{"formula": "Ti3CAs", "sg": "Cmcm", "xc": "r²SCAN", "magnetic moment [μB per atom]": 0.0}
{"formula": "La2Pt", "sg": "Pnma", "xc": "r²SCAN", "atomic volume [Å³/atom]": 29}
{"formula": "Ga3K", "sg": "I-4m2", "xc": "r²SCAN", "theoretical density [g/cm3]": 4.33, "formation energy with respect to competing phases [meV per atom]": -29, "cohesive energy [eV/atom]": 2.57}
{"formula": "Nb3O4N2Br", "sg": "Pmm2", "xc": "r2SCAN+rVV10", "theoretical density [g/cm3]": 4.80, "formation energy with respect to competing phases [meV per atom]": 324, "cohesive energy [eV/atom]": 6.14}
{"formula": "Ga5Pd", "sg": "I4/mcm", "xc": "r2SCAN+rVV10", "theoretical density [g/cm3]": 7.47, "formation energy with respect to competing phases [meV per atom]": 6, "cohesive energy [eV/atom]": 3.49, "DOS(EF) [per eV per atom]": 0.20}
{"formula": "NaIF4", "sg": "I4/mcm", "xc": "DD-r2SCANH with spin-orbit coupling", "calculated bandgap [eV]": 6.5}
{"formula": "OsLaSi3", "sg": "I4mm", "xc": "PBEsol, quasi-harmonic to first order", "average linear thermal expansion coefficient at 300 K (PBEsol) [×10⁻⁶ K⁻¹]": 8.1, "PBEsol mean coefficient of linear thermal expansion (CLTE) between 300 and 1000 K [×10⁻⁶ K⁻¹]": 8.8, "average Grüneisen parameter at 300 K (PBEsol)": 1.48}
{"formula": "TaIn2Cl6", "sg": "I4/mmm", "xc": "r2SCAN+rVV10", "heat of formation [eV/atom]": -1.3}
{"formula": "rutile MnF2", "sg": "P42/mnm", "xc": "harmonic phonons (r2SCAN+U, with PBEsol+U's Born charges)", "lowest q = 0 optical phonon wavenumber at the r2SCAN+U level (negative for an unstable mode) [cm⁻¹]": 51, "max. phonon frequency at q = 0 (r2SCAN+U, without NAC) [cm⁻¹]": 475, "r2SCAN+U frequency of the lowest cell-doubling zone-boundary phonon (imaginary modes listed as negative) [cm⁻¹]": 55, "wavenumber of the largest imaginary mode at the r²SCAN+U level (written as negative, 0 if absent) [cm⁻¹]": 0, "highest r2SCAN+U phonon frequency [cm⁻¹]": 488, "⟨ωph⟩ (r2SCAN+U) [cm⁻¹]": 240, "measured": "highest zone-centre phonon = 476 cm⁻¹ (rutile, single crystal, 298 K, B2g, highest Raman-active mode; infrared modes not listed, Raman scattering)"}
{"formula": "NiYBN", "sg": "P4/nmm", "xc": "r²SCAN", "solar-weighted absorptance of a planar surface [%]": 52, "plasmonic figure of merit −ε′/ε″ at 532 nm": 0.00, "reflectivity at 532 nm [%]": 36, "visible light transmittance of a film 10 nm thick [%]": 46, "difference in reflectivity between polarization directions at a wavelength of 532 nm [points]": 8, "principal plasma energy ratio ħω_p,mid/ħω_p,max": 0.99}
{"formula": "Hf2SeS", "sg": "P-6m2", "xc": "r²SCAN", "theoretical density [g/cm3]": 10.68, "formation energy with respect to competing phases [meV per atom]": 10, "cohesive energy [eV/atom]": 6.05, "DOS(EF) [per eV per atom]": 0.06}
{"formula": "In2SrP2", "sg": "P63/mmc", "xc": "r²SCAN", "atomic volume [Å³/atom]": 26, "measured": "volume = 25.86 Å³/atom (90 K, diffraction)"}
{"formula": "SnICl", "sg": "P63mc", "xc": "r2SCAN+rVV10", "magnetic moment [μB per atom]": 0.0}
{"formula": "Au2ThAs2", "sg": "P-3m1", "xc": "HSE06", "calculated Eg (direct) [eV]": 0.53, "theoretical density [g/cm3]": 11.44}
{"formula": "Al7LiSi2N10", "sg": "P21", "xc": "r²SCAN", "theoretical density [g/cm3]": 3.22, "formation energy with respect to competing phases [meV per atom]": 17, "cohesive energy [eV/atom]": 5.72}
{"formula": "ScSeI", "sg": "Pmmn", "xc": "r2SCAN+D4", "remark": "without LO-TO splitting", "ω_max(Γ) [cm⁻¹]": 267}
{"formula": "NbLi2S3", "sg": "P-1", "xc": "r²SCAN", "average effective mass of the heavier carrier [m0]": 2.25}
{"formula": "CuSmS2", "sg": "P21/c", "xc": "HSE06", "remark": "4f levels left out", "calculated bandgap [eV]": 2.1}
{"formula": "Rh2BeSi", "sg": "Fm-3m", "xc": "r²SCAN", "magnetic moment [μB per atom]": 0.0}
{"formula": "Na2BaCu3P3", "sg": "P-6m2", "xc": "r2SCAN+rVV10, from the optical spectrum", "free-carrier plasma energy [eV]": 4.19}
{"formula": "LiH3SeO5", "sg": "P1", "xc": "a learned potential, harmonic, on a structure that the potential relaxed and DFT didn't", "lowest Γ-point optical phonon frequency from a machine-learned potential (negative if imaginary) [cm⁻¹]": 62, "maximum phonon frequency at Γ from a machine-learned interatomic potential (no NAC) [cm⁻¹]": 2956, "lowest phonon frequency at cell-doubling wavevectors from a machine-learning potential (negative if imaginary) [cm⁻¹]": -28, "imaginary soft-mode frequency from an ML potential (most negative value, 0 if none) [cm⁻¹]": -28, "upper limit of the phonon spectrum predicted by an ML potential [cm⁻¹]": 2976}
{"formula": "KSrTaO4", "sg": "P4/nmm", "xc": "r2SCAN+rVV10", "theoretical density [g/cm3]": 5.97, "cohesive energy [eV/atom]": 6.28}
{"formula": "ScPS4", "sg": "P-1", "xc": "r²SCAN", "electronic dielectric constant": 5.50}
{"formula": "BiRh2Dy", "sg": "Fm-3m", "xc": "r²SCAN", "heat of formation [eV/atom]": -0.6}
{"formula": "AgPdTh4", "sg": "I422", "xc": "r²SCAN", "theoretical density [g/cm3]": 11.59, "formation energy with respect to competing phases [meV per atom]": 18, "cohesive energy [eV/atom]": 5.40, "DOS(EF) [per eV per atom]": 1.01}
{"formula": "Sc7Zr10Ru3", "sg": "P1", "xc": "r2SCAN, from the Fermi surface", "⟨ωp⟩ [eV]": 1.31}
{"formula": "cubic HgTe", "sg": "F-43m", "xc": "r²SCAN", "magnetic moment [μB per atom]": 0.0}
{"formula": "GaZnY", "sg": "P63mc", "xc": "r²SCAN", "atomic volume [Å³/atom]": 20}
{"formula": "InAu3", "sg": "Pmmn", "xc": "r2SCAN with the coupling to phonons", "electronic heat capacity coefficient γel (r2SCAN functional) [mJ/(mol K²)]": 4.36}
{"formula": "Hg6B4O9", "sg": "R3", "xc": "r2SCAN with independent particles and HSE06's gap, where absorption reaches 1 per μm", "remark": "by direct transitions alone, 0.16 eV above the indirect gap", "E(α = 1 μm⁻¹) [eV]": 4.04}
{"formula": "AgH2F3", "sg": "Immm", "xc": "r2SCAN+D4", "heat of formation [eV/atom]": -1.5}
{"formula": "PbBeGeO4", "sg": "Cm", "xc": "r²SCAN", "static εr": 17}